With DFT-LDA, we obtain for rhombohedral YSc₃Al₃N₇ in R3m a cell volume per atom of 10.1 Å^3/atom.
With r2SCAN meta-GGA, we obtain for LaTaO4 in P2/c a cell volume per atom of 13.8 Å^3/atom. When LaTaO4 (Cmc21) is measured, the volume is 13.63 Å³/atom (diffraction).
With MACE-MPA-0 (machine-learned potential), we obtain for MoWO5 in I4mm (at 8 GPa) (remark: doubtful: it relaxed to a cell whose proportions differ from the given one's by over 8%) a cell volume per atom of 16.6 Å^3/atom.
With PET-MAD-S 1.6 (machine-learned potential), we obtain for trigonal MgZn₂PAs in P3m1 a cell volume per atom of 18.2 Å^3/atom.
Calculations on monoclinic Ge₃Zn₅O₈ in Pm with DFT (PBE) yield a cell volume per atom of 14.3 Å^3/atom.
Calculations on Hf2SSe3 in P-3m1 (P-3m1 order with 12% unlike pairs) with PET-MAD-S 1.6+D3(BJ) (machine-learned potential) yield a cell volume per atom of 24.4 Å^3/atom.
With DFT (PBE), we obtain for TaNbO4 in Cmmm a cell volume per atom of 12.0 Å^3/atom.
With PBE+D3(BJ), we obtain for orthorhombic copper(II) selenide in Pmmn a cell volume per atom of 17.4 Å^3/atom. Experimentally, CuSe (P63/mmc) has a volume of 19.31 Å³/atom (diffraction).
Calculations on TiSnS2Se2 in P3m1 with r2SCAN+D3(BJ) yield a cell volume per atom of 22.7 Å^3/atom.
With DFT (PBEsol), we obtain for BaAg2O2 in I41/amd a cell volume per atom of 18.0 Å^3/atom.
Calculations on tetragonal GaAl₂ in I4/mmm (+1.6% uniaxial strain along [100]) with DFT (PBEsol) (remark: doubtful: the k-mesh, or the interpolation on it, may be too coarse) yield a cell volume per atom of 16.8 Å^3/atom.
With DFT (PBEsol), we obtain for rutile-type nickel fluoride (+1.2% biaxial strain in the (001) plane) a cell volume per atom of 11.0 Å^3/atom. When unstrained NiF2 (P42/mnm) is measured, the volume is 11.12 Å³/atom (diffraction).